Calculated properties

We ran r2SCAN on MnRh (Pm-3m) (+2.4% (110) biaxial strain) and found that its mean atomic volume is 14.2 Å³ per atom. In experiments on unstrained MnRh (Pm-3m), the volume is 14.20 Å³/atom (diffraction).
We ran PBEsol on RbTaOI4 (C2) and found that its hole effective mass mh* harmonically averaged over directions is 0.848 mₑ.
We ran HSE06+BSE on perovskite KZnF3 (Pm-3m) and found that its binding energy Eb of the lowest-energy direct exciton is 1.129 eV and its n at 589 nm including e–h interaction is 1.551. Experimentally, it has a refractive index of 1.53 (at 589 nm).
When BaPbC4N4S4 (C2) is calculated with SevenNet-l3i5 (machine-learned potential) (remark: without LO-TO splitting), the ω_max(Γ) is 2048 cm^-1.